Within GGA-PBEsol, orthorhombic Ga (space group Cmce) (-3.6% biaxial strain in (001), no Poisson relaxation) (remark: without LO-TO splitting) is found to have a maximum zone-center phonon frequency (no LO-TO splitting) of 268 cm-1. As measured, unstrained Ga (Cmce) has a highest zone-centre phonon of 246 cm⁻¹ (Raman scattering). Within PBEsol+U, tetragonal Pb₂HfTiO₆ (space group P4/mmm) is found to have a hole eff. mass (directional harmonic avg.) of 0.429 m_0.